DFT results

- LaPd$_2$Al$_4$Si (P4/nmm), $\mathrm{Li_{Pd}}$ center (5-fold site), 1-in-8 replacement: PBEsol electronic density of states near the Fermi level (within about 0.4 eV) 0.358 states/eV per atom
- (0001)-oriented Sn surface (P6$_3$/mmc), hydrogen-terminated film, 7.6 Å thick: PBEsol+D3 conduction band minimum below the vacuum level 4.18 eV
- (010)-oriented Ag$_2$CdGeSeTe$_3$ surface (Cm), 13.3 Å thick: PBEsol+D3 conduction band minimum below the vacuum level 4.57 eV
- Nb$_4$W$_2$Si$_3$Ge (Amm2): PBEsol bulk elastic modulus 222 GPa
- (11-20)-oriented RhTeS$_2$ surface (R-3m), 5.3 Å thick: SevenNet-l3i5 (machine-learned potential) surface energy 0.50 J m-2
- PdRhNi2AsP (P4mm): HSEsol calculated band-gap energy 0.00 eV
- Ti$_5$Te$_4$ (I4/m): LDA calculated band-gap energy 0.00 eV
- Ge8S3Se5 (Pm), As substituting for S (site 2 of 3), 1 in 6: r2SCAN+rVV10 calculated widest gap in the density of states around E$_F$ 0.564 eV, calculated gap between the highest occupied and lowest unoccupied levels 0.000 eV
- Cu2ZnBr4 (I-42m), (101) surface, 5.0 Å film: HSE06 calculated lowest direct bandgap 3.625 eV
- (11-20)-oriented Rh$_3$Zn$_2$Sb surface (P-3m1), 4.3 Å thick: PBEsol WF 4.73 eV
- (110)-oriented MnP-type VS surface, 6.9 Å thick: r2SCAN electronic density of states near the Fermi level (within about 0.2 eV) 0.882 states/eV per atom
- (110)-oriented MgHfZrZn surface (P4mm), 4.4 Å thick: EV93 WF 3.24 eV
- CuRhF$_6$ (P-31c), neutral $\mathrm{Rh_{Cu}}$ center, 48 atoms/cell: r2SCAN calculated widest gap in the density of states around E$_F$ 0.270 eV, calculated gap between the highest occupied and lowest unoccupied levels 0.270 eV
- MgZr$_6$Sn (P-6m2): SCAN+rVV10 formation energy per atom -0.24 eV/atom
- Ba$_2$BiNbO$_6$ (I4/m), neutral $\mathrm{Nb_{Bi}}$ center, 40 atoms/cell: r2SCAN+D3(BJ) total spin moment per cell 2 μ_B, maximum local spin moment 0.759 μ_B
- Cs4AsP5 (Cm): PET-OMat-S (machine-learned potential) (remark: doubtful: the cell and its end members may not have kept one structure) formation energy referenced to the Fmmm phases of Cs$_2$As$_3$ and Cs$_2$P$_3$ 8.639 meV atom⁻¹
- full-Heusler HfNi2Sn (Fm-3m): PET-OMat-S (machine-learned potential) atomic volume 15.4 Å³ per atom; vs observed: volume = 15.19 Å³/atom (diffraction)
- (11-20)-oriented BaLa$_2$Co surface (P-3m1), 6.1 Å thick: HSE06 WF 2.43 eV
- SnGe$_7$S$_2$Se$_4$Te$_2$ (I4mm): r2SCANh (remark: doubtful: it includes the strain energy of another functional's geometry) formation energy referenced to the P4mm phases of Sn$_4$SSe$_2$Te and Ge$_4$SSe$_2$Te -3.146 meV atom⁻¹
- (100)-oriented NaCd$_2$InS$_4$ surface (I-42m), 12.1 Å thick: PBEsol surface energy 0.56 J m-2
- Mg$_2$SeTe (Cm), $\mathrm{In_{Mg}}$ center (site 4 of 4), 1-in-16 replacement: PBEsol (remark: doubtful: it relaxed to a cell whose proportions differ from the given one's by over 8%) total spin moment per cell 0.889 μ_B, maximum local spin moment 0.204 μ_B
- enargite-type Cu$_3$SbS$_4$, $\mathrm{Bi_{S}}$ center (site 3 of 3), 1-in-16 replacement: r2SCAN electronic density of states near the Fermi level (within about 0.4 eV) 0.386 states/eV per atom
- (110)-oriented VRu$_2$Zn surface (Fm-3m), 8.4 Å thick: r2SCAN+SOC electronic density of states near the Fermi level (within about 0.2 eV) 0.700 states/eV per atom
- Sc4Ag2CuAl (R-3m): LDA electronic density of states near the Fermi level (within about 0.2 eV) 0.912 states/eV per atom